LaLuO₃ (space group P6̄m2, #187) by PET-OMat-S (machine-learned potential) -> lowest optical phonon frequency at Γ (imaginary shown as negative) 68.89 cm⁻¹, κ_l,avg (300 K) 8.696 W/m-K, phonon thermal conductivity κ_ph in the plane normal to c at 300 K 7.558 W/m-K, c-axis component of the lattice thermal conductivity tensor at 300 K 10.97 W/m-K, Tr(κ_L)/3 at 300 K with zero isotopic mass variance 8.699 W/m-K
NbIr (space group P4/mmm) by DFT-PBE -> heat of formation -0.50 eV/atom
Sr2N (space group R-3m), on the lattice of Ca2N by DFT-PBE -> mean density of states in a window of roughly ±0.2 eV centred on E_F 0.345 states/eV per atom, average electron speed at the Fermi level 4.285 10⁵ m/s
B2 YZn (space group Pm-3m), -2% biaxial strain in the (001) plane by AM05 -> calculated energy gap 0.00 eV; vs experiment: unstrained YZn (Pm-3m): band gap 0 eV (a metal, no gap)
YGaN₂ (space group P3m1, #156), (0001) in-plane biaxial strain of -3% by DFT-PBEsol -> compression modulus 145 GPa
BaMg2Sb2 (space group P-3m1), on the lattice of BaMg2Bi2 by DFT-PBEsol -> C33 58.71 GPa, C44 25.33 GPa, Hill-averaged Poisson ratio 0.201, polycrystalline longitudinal elastic wave velocity v_l 3.833 km s⁻¹, transverse elastic wave velocity in the polycrystal 2.344 km s⁻¹, Debye temperature from elastic constants 239.5 K
NbMoN (space group P3m1, #156) by DFT-r2SCAN -> mean atomic volume 13.0 Å³ per atom
AgAlSi (space group P4/nmm, #129) by DFT-PBE -> mean density of states in a window of roughly ±0.2 eV centred on E_F 0.279 states/eV per atom
RhAgCu₂ (space group P4/mmm, #123) by DFT-r2SCAN -> compression modulus 169 GPa
rhombohedral BaTiO₃ by DFT (LDA) -> conduction-band effective mass 0.77 m_e; vs experiment: BaTiO3 (P4mm): electron mass 6.5 m_e
B1 SrSe, +1.5% strain along [001], no Poisson relaxation by optB86b-vdW (remark: doubtful) -> conduction-band effective mass 0.39 m_e
TiWN (space group P3m1, #156) by PET-MAD-S 1.6 (machine-learned potential) -> C44 70.39 GPa, Hill-averaged Poisson ratio 0.347, polycrystalline longitudinal elastic wave velocity v_l 5.894 km s⁻¹, transverse elastic wave velocity in the polycrystal 2.853 km s⁻¹, Debye temperature from elastic constants 416.9 K
zinc blende ZnS (space group F4̄3m, #216), at a pressure of 12 GPa by DFT-PBEsol -> compression modulus 130 GPa; vs experiment: ZnS (sphalerite, F-43m) at ambient pressure: bulk modulus 76.9 GPa
Zr₂CP (space group P3̄m1, #164) by DFT-r2SCAN -> C13 105.2 GPa, C33 304.6 GPa, C44 60.11 GPa, orientationally averaged unscreened plasma frequency 3.533 eV, intraband plasma frequency ω_p (E ∥ ab) 3.618 eV, bare c-axis plasma frequency ω_p,c 3.359 eV
zinc blende ZnSe (space group F4̄3m, #216), +2% strain along [001], no Poisson relaxation by DFT-PBEsol -> harmonic average of the effective mass of holes over crystal directions 0.209 m_e, E_strain 2.182 meV/atom, uniaxial stress (tension positive) 1.736 GPa; vs experiment: unstrained ZnSe (F-43m): hole mass 0.6 m_e (density-of-states)
geikielite (MgTiO₃) by HSEsol -> calculated smallest direct gap 5.237 eV; vs experiment: band gap 3.7 eV (geikielite)
3R-CuInO₂ by PET-OMAD-S (machine-learned potential) -> Voigt–Reuss–Hill shear modulus 32.90 GPa, Young's modulus (Voigt–Reuss–Hill average) 91.13 GPa, C11 176.2 GPa, C12 80.10 GPa, C13 101.5 GPa, C33 332.4 GPa
La₃ZnAg₂ (space group P3̄m1, #164) by DFT-PBEsol -> calculated energy gap 0.00 eV
rorisite (CaFCl) (space group P4/nmm, #129) by DFT-PBEsol -> calculated smallest direct gap 5.517 eV
YC₆ (space group Pm3̄m, #221) by DFT-r2SCAN -> mean density of states in a window of roughly ±0.2 eV centred on E_F 0.290 states/eV per atom
CsZnCl₃ (space group Pm3̄m, #221) by HSE06@PBE -> calculated energy gap 2.72 eV
Li3Sb (space group Fm-3m) by DFT-PBEsol -> conduction-band effective mass 0.36 m_e
3C-Ag, (001) in-plane biaxial strain of -2% by DFT-PBEsol -> mean atomic volume 16.5 Å³ per atom; vs experiment: unstrained Ag (Fm-3m): volume 17.06 Å³/atom (diffraction)
Ga (space group Cmce, #64) by DFT-r2SCAN -> mean atomic volume 19.2 Å³ per atom; vs experiment: volume 19.59 Å³/atom (diffraction)